WS2, sheet, -1% biaxial strain in its plane
functional: HSE06
calculated smallest direct gap: 2.584 eV

SrTiO3 (P4mm)
functional: PBEsol
volume: 11.8 Å³/atom
observed: SrTiO3 (Pm-3m): volume 11.91 Å³/atom (diffraction)

SiGe (R3m)
functional: AM05
calculated smallest direct gap: 0.650 eV

normal spinel magnesium indate
functional: PET-MAD-S 1.6 (machine-learned potential)
bulk modulus: 150 GPa